First-principles data

With PET-OMat-S (machine-learned potential), we obtain for TaVPt$_6$ (space group Cmmm) (+0.8% equibiaxial strain in (001)) an atomic volume of 15.6 A^3/atom.
Calculations on Mg$_3$BN$_3$ (space group P4/mmm) with PET-OMat-S (machine-learned potential) (remark: without LO-TO splitting) yield a maximum zone-center phonon frequency (no LO-TO splitting) of 1720 cm^-1.
Calculations on monoclinic SnHgNa₂SSe₃ (space group Cm) with PBEsol (remark: without LO-TO splitting) yield a maximum zone-center phonon frequency (no LO-TO splitting) of 320 cm^-1.
With PBEsol+SOC, we obtain for MnCuPtAu (space group Pmmm) a D(E) averaged from about 0.4 eV below to about 0.4 eV above E$_F$ of 0.303 states/eV per atom, a largest atomic spin magnetic moment of 3.883 Bohr magnetons and a largest single-atom μ$_{orb}$ (magnitude) of 0.022 Bohr magnetons.
With PET-MAD-S 1.6 (machine-learned potential), we obtain for In$_2$Al$_2$PAs$_3$ (space group P3m1) (-2.4% equibiaxial strain in (10$\bar{1}$0)) a lowest zone-center optical phonon frequency (negative if imaginary) of 40.46 cm^-1.
With LDA, we obtain for Hf$_3$NbRu$_2$ (space group I$\bar{4}$m2) (remark: doubtful: it includes the strain energy of another functional's geometry) a heat of formation of -0.39 eV atom⁻¹.
With OFR2, we obtain for HfZrMo2 (space group P4/mmm) (on the lattice of HfTaMo2) a D(E) averaged from about 0.2 eV below to about 0.2 eV above E$_F$ of 1.523 states/eV per atom and a mean magnitude of the group velocity on the Fermi surface of 4.213 10⁵ m/s.
Calculations on InN (space group F-43m) (-1.5% biaxial strain in the (110) plane) with PBEsol (remark: without LO-TO splitting) yield a maximum zone-center phonon frequency (no LO-TO splitting) of 468 cm^-1. In experiments on InN (F-43m), the highest zone-centre phonon is 457 cm⁻¹ (film, Raman scattering).
With EAM (force field), we obtain for AuBe5-type ZrNi$_5$ a lowest zone-center optical phonon frequency (negative if imaginary) of 75.10 cm^-1.
Calculations on Hf2CrAuC (space group P4/mmm) (at 4 GPa) with PBEsol+DMFT yield a maximum dynamically screened moment of a d shell in the paramagnetic state of 0.586 Bohr magnetons, a largest instantaneous d-shell magnetic moment of 1.992 Bohr magnetons and an effective mass enhancement of 1.297.
With HSE06@PBE, we obtain for InAlN2 (space group P3m1) (+1.5% uniaxial strain along [0001], other dimensions held) a calculated band gap E$_g$ of 1.90 eV. Experimentally, Al0.5In0.5N (alloy, wurtzite, P63mc) has an optical gap of 2.56 eV (film, sputtered on sapphire, degenerate n-type 10^20-10^21 cm-3, Burstein-Moss shifted).
Calculations on HfPd$_5$ (space group Cmmm) (cell parameters taken from VPd$_5$) with r2SCAN (remark: without LO-TO splitting) yield a maximum zone-center phonon frequency (no LO-TO splitting) of 232 cm^-1.